Simulation summary

[DFT-HSE06] Ge1 N4 Sn1 Zn2 (I-4), (0 0 1) slab, outermost layer Zn (out of ZnSn), subsurface 2 N, from the bulk band edges: ionisation energy = 5.19 eV
[DFT-HSE06] aluminum selenite (P6₃/m), (10-10) slab, outermost layer O, subsurface Se and 2 O, from the bulk band edges: ionisation energy = 8.96 eV
[DFT-r2SCAN] YBi2ScO6 (R3), (11-20) surface, ending in O over O and O, from the bulk band edges: ionisation energy = 6.45 eV
[DFT-HSE06] hexagonal diamond Si (P63/mmc), (10-10) surface, ending in Si over Si, from the bulk band edges: ionisation energy = 4.84 eV [experimental value: Si (Fd-3m): ionisation energy 5.15 eV (photoelectric threshold)]
[DFT-HSE06] trirutile lithium hexafluorotitanate, (1 0 1) slab, outermost layer LiF, subsurface F, from the bulk band edges: ionisation energy = 10.48 eV
[r²SCAN+rVV10] orthorhombic antimony selenide, (1 0 1) slab, outermost layer Se, subsurface Se, from the bulk band edges: ionisation energy = 5.43 eV [experimental value: Sb2Se3 (orthorhombic, Pbnm setting, Pnma): ionisation energy 5.13 eV ((100) face, XPS valence band edge and secondary electron cut-off)]
[DFT-r2SCAN] BaCa2(CO3)2F2 (Cmcm), (110) surface, ending in half a plane of Ba over 2 O, from the bulk band edges: ionisation energy = 5.42 eV
[r²SCAN+rVV10] Ba4 Br2 Si3 (P2₁/c), (1 0 0) slab, outermost layer Br, subsurface Br, from the bulk band edges: ionisation energy = 3.88 eV
[r²SCAN+rVV10] Ca6 Se8 Zr1 (Fm-3m), (2 1 0) slab, outermost layer Se, subsurface 2 Ca (out of Ca₄Se₂), Se, ZrSe₂ (out of Ca₂ZrSe₂) and Se, from the bulk band edges: ionisation energy = 5.34 eV
[DFT-r2SCAN] Na3 Nb1 S4 (Fdd2), (1 0 0) slab, outermost layer S, subsurface a half-occupied layer of S and S, from the bulk band edges: ionisation energy = 6.56 eV
[DFT-HSE06] Au1 Li3 S2 (Ibam), (0 1 1) slab, outermost layer a half-occupied layer of Li, subsurface S, from the bulk band edges: ionisation energy = 5.54 eV
[DFT-HSE06] Sr9Cu2Zn4O14 (C2/m), (20-1) surface, ending in half a plane of Sr over SrZn, from the bulk band edges: ionisation energy = 3.97 eV